Calculated properties

formula, symmetry, system, theory, remark, result, experimental value
spinel MgRh2O4, -, -, r²SCAN+rVV10, -, computed band gap 1.57 eV, -
Sr2Pd6Sb, "C2/m, no. 12", -, r2SCAN, -, net magnetic moment 0.00 μB per atom, -
Pt/Rh(111) under −2% strain at 250 °C and 10000 Pa, -, -, VASP (RPBE), -, lowest exchange energy with the second layer 0.26 eV; barrier of O + H 0.95 eV; barrier of OH + H 0.52 eV; log10 of the cleaning time in seconds -2.67, -
(001) LaNb3Mo surface, "P4/nmm, no. 129", -, PBE, -, surface energy 0.54 J/m², -
"aluminum-doped GeO2 with a dopant concentration of 10^15.6 cm⁻³, annealed at 650 °C after growth at 1100 °C, an anion share of 1 and a hydrogen partial pressure of 10^0 bar", -, -, VASP (PBEsol), "hydrogen from H2 or its compound with the anion, whichever gives it the lower chemical potential", acceptor level 0.112 eV, -
"SiO2: α-quartz with 1 N and 1 O added, in charge state −2, structure c84ff1", -, -, our DFT code (PBEsol), -, energy from the start -0.61 eV, -
BiZr2F11, "Pba2, no. 32", -, BEEF-vdW, -, density 4.53 g/cm³, -
TiAsTe, "Immm, no. 71", -, r²SCAN+rVV10, -, net magnetic moment 0.00 μB per atom, -
HfNBr, Pmmn, (001) surface, band alignment in G0W0 (on r²SCAN's bands), -, ionisation energy by G0W0 at the most stable face 7.18 eV; electron affinity by G0W0 3.66 eV, -
Sn in a dilute Cu–Sn alloy at 380 °C and −0.8 GPa, -, -, PBEsol, positive pressure is hydrostatic tension, solute-vacancy binding energy 0.372 eV; exchange barrier 0.415 eV, -
MgIrGa3, "Pm-3m, no. 221", -, r2SCAN, -, density 8.87 g/cm³; energy above competing phases 93 meV/atom; cohesive energy 3.81 eV/atom; states at Fermi level 0.25 per eV per atom, -
"1000 °C-grown ZnTe + 35% CdTe alloy (anion share 0.6, As dopant at 10^17.8 atoms/cm³)", -, -, VASP (PBEsol with hybrid band edges), -, log10 of the holes per cm³ 17.70; acceptor level 0.0577 eV; log10 of the compensating charge per cm³ 15.13; supersaturation -0.510 eV, -
LiCoAs, "P4/nmm, no. 129", -, r²SCAN+rVV10, -, formation energy -0.46 eV per atom, -
"SiC (polytype 4H, dopant Al, dopant concentration 10^18.4/cm³, growth temp. 1625 °C, anion share 0.9)", -, -, our DFT code (r²SCAN), an upper limit, log10 of the compensating charge per cm³ 12, -
ellisite (Tl3AsS3), -, -, r2SCAN, -, volume 27.7 Å³ per atom, volume = 26.41 Å³/atom (diffraction)
YGaI, "P-3m1, no. 164", -, vdW-DF3-opt2, -, formation energy -1.09 eV per atom, -
Sc3SnB, Pm-3m, (110) surface, r²SCAN+rVV10, -, surface energy 1.80 J/m², -
ZrPtGe, "Pnma, no. 62", O interstitial defect (O_{i}), r2SCAN, -, binding energy of one added O atom 2.19 eV; volume that one added O atom takes up 8.6 Å³; change of the cell's net moment with one O atom added 0.00 μB, -
UNi10Si2, "P4/nmm, no. 129", C interstitial defect (C_{i}), r2SCAN, -, binding energy of one added C atom -1.10 eV; volume that one added C atom takes up 7.3 Å³; change of the cell's net moment with one C atom added 0.00 μB, -
Ga-doped Ge (10^19.88 cm⁻³) grown at 800 °C, -, -, "HSE with exchange set by host (25% Si, 33% Ge)", -, log10 of the holes per cm³ 19.88; acceptor level 0.00983 eV; log10 of the solubility per cm³ 20.64; supersaturation -0.490 eV, -
Rb2HfI6, "P-3, no. 147", -, rev-vdW-DF2, -, net magnetic moment 0.00 μB per atom, -
(102) BeGaAlTe4 surface, "I-4, no. 82", against: TiO2, band alignment in G0W0 (on r²SCAN's bands), -, barrier for holes from rutile TiO2 by G0W0 -1.85 eV; limiting barrier from rutile TiO2 by G0W0 -1.85 eV, -
"Si: the Si(001) surface with 1 As, 1 P and 4 H added, structure 2d3df6", -, -, r2SCAN, -, energy from the start -4.62 eV, -
ErIr3B2, P6/mmm, -, r2SCAN, 4f moments left out, net magnetic moment 0.00 μB per atom, -